Compound  Space group  System  Method  Volume per atom [Å3/atom]  observed
Hg1 I4 In2 Sn1  C2/m, no. 12  -  hybrid DFT (HSE06)  40.2  -
Al2 Ga2 N3 P1  P3m1, no. 156  -  PET-OMat-S (machine-learned potential)  13.1  -
Cu2 Sr1 Zr1  P4/mmm, no. 123  -  hybrid DFT (HSE06)  21.6  -
Ag5 Sn1  P-62m, no. 189  -  DFT (r2SCAN)  18.2  -
Ir2 Pd1 Zn4  I4/mmm, no. 139  -  r²SCAN+SOC  15.0  -
Al1 Au1 Hf1  P63/mmc, no. 194  -  PET-OMat-S (machine-learned potential)  18.1  -
Ag1 Ca1 Cu1 Si2  F222, no. 22  -  BEEF-vdW  18.2  -
Pd1 Pt6 Ti1  P4/mmm, no. 123  at a pressure of 5 GPa  EAM (force field)  14.9  -
Ag1 Cu1  P-6m2, no. 187  -  MS2  14.3  -
PbB2HfSe6  R-3  -  MS-B86bl  25.9  -
Mg1 S2 Te4 Zn5  P3m1, no. 156  at a pressure of 6 GPa  DFT (r2SCAN)  23.9  -
TiB  Pnma  -  DFT (LDA)  10.2  volume = 10.67 Å³/atom (diffraction)